DFT results

Calculations on Ge3Mn3Nd2Si2 in Ibam, no. 72 with GGA-PBE yield a ΔH_f of -0.44 eV/atom.

With rev-vdW-DF2, we obtain for S2W in R3m, no. 160 (3 GPa) a mean atomic volume of 17.0 Å^3/atom. Measurements on S2W (R3m) at ambient pressure find a volume of 17.74 Å³/atom (diffraction).

With HSEsol, we obtain for Nb2O10TaV in P1, no. 1 (ε_biax = -4.5% in the (010) plane) a theoretical electronic band gap of 2.94 eV.

With GGA-PBEsol, we obtain for AsNa2NbO6 in R32, no. 155 (remark: doubtful) a directionally averaged hole effective mass (harmonic mean) of 1.997 m0.

With GGA-PBEsol, we obtain for D022-Ga3Ti (ε_biax = -0.8% in the (100) plane) (remark: doubtful) a half-trace of the in-plane stress tensor (compression negative) of -1.857 GPa.

With GFN1-xTB (tight binding), we obtain for ordered Ge0.25Si0.75 in P-4m2, no. 115 ((100) biaxial strain, ε_∥ = +2%, ε_⊥ = 0) a strain energy of 10.12 meV atom⁻¹ and a half-trace of the in-plane stress tensor (compression negative) of 3.369 GPa.

Calculations on PdPt2 in P-3m1 with EAM (force field) yield a mean atomic volume of 14.9 Å^3/atom.

With GGA-PBEsol, we obtain for a 2D slab of MoSTe3W a lattice parameter a of 3.407 angstrom, a cell length b of 5.875 angstrom, a mean nearest-neighbour distance of 2.549 angstrom and a geometric thickness (center to center of the outermost atoms) of 3.750 angstrom.

Calculations on CaKNbO6W in F-43m, no. 216 with RPBE yield an average DOS within approximately ±0.2 eV of the Fermi level of 0.237 states/eV per atom.

With GGA-PBEsol, we obtain for a 2D slab of Cl4PbSn (uniaxial strain of +4% parallel to the shortest primitive vector, no Poisson relaxation) a strain energy of 3.235 meV atom⁻¹ and a σ_2D (uniaxial, tensile positive) of 0.678 N/m.

With MS2, we obtain for a 2D slab of Cl2Fe (keeping the FeBr2 lattice) a workfunction of 5.74 eV.

With GGA-PBE, we obtain for ordered Sn0.375Si0.125Ge0.5 in Cm, no. 8 (ε_biax = -1% in the (001) plane) a mean atomic volume of 27.5 Å^3/atom.

Calculations on LiH2N in P-421m with MACE-MPA-0+D3(BJ) (machine-learned potential) yield a mean atomic volume of 7.4 Å^3/atom. In experiments on LiH2N (I-4), the volume is 8.13 Å³/atom (diffraction).

With GGA-PBE, we obtain for ilmenite-type O3SiZn in R-3, no. 148 a theoretical electronic band gap of 3.61 eV.

Calculations on ordered Sn0.5Si0.125Ge0.375 in P3m1, no. 156 (ε_biax = +3% in the (0001) plane) with GGA-PBE yield a mean atomic volume of 31.0 Å^3/atom.

Calculations on Cd2H6Hg in Immm, no. 71 with DFT-LDA yield a mean atomic volume of 11.1 Å^3/atom.

Calculations on Cu2O2Pb in C2/c, no. 15 (ε_biax = -0.75% in the (010) plane) with DFT-LDA yield a mean atomic volume of 14.0 Å^3/atom. In the lab, unstrained Cu2O2Pb (C2/c) shows a volume of 15.08 Å³/atom (diffraction).

Calculations on AlB2-type WB2 in P6/mmm with revTPSS yield a theoretical electronic band gap of 0.00 eV. As measured, WB2 (P63/mmc) has a band gap of 0 eV (metallic, no gap).

With GGA-PBE, we obtain for AsFeP in P41212, no. 92 a mean atomic volume of 16.1 Å^3/atom.

With GGA-PBE, we obtain for O4TiV in Pmc21, no. 26 (ε_biax = +1% in the (001) plane) a lattice parameter a of 3.847 angstrom, a cell length b of 8.884 angstrom, a cell parameter along the c axis of 5.873 angstrom, a density ρ of 2.694 g/cm3, a mean nearest-neighbour distance of 1.837 angstrom and a shortest center-to-vertex distance in the O coordination polyhedron of 1.765 angstrom.

Calculations on BaO6PbTi2 in I4mm, no. 107 with GGA-PBEsol (remark: doubtful) yield an electron effective mass m* of 0.67 m0.

Calculations on O6PbSnTi2 in R-3, no. 148 with SevenNet-l3i5 (machine-learned potential) yield an elastic modulus C44 of 18.91 GPa, a Poisson's ratio ν_H in the Hill approximation of 0.327, a polycrystalline P-wave velocity of 4.691 km s⁻¹, a polycrystalline shear wave velocity of 2.378 km s⁻¹ and a Debye temperature (elastic) of 316.4 K.

Calculations on B2 AgSc in Pm-3m, no. 221 with GGA-PBEsol (remark: without LO-TO splitting) yield an ω_max(Γ) of 167 cm-1.

Calculations on IrSbSe in Pca21, no. 29 (keeping the IrSbS lattice) with GGA-PBEsol (remark: doubtful) yield an average high-frequency dielectric constant of 16.53.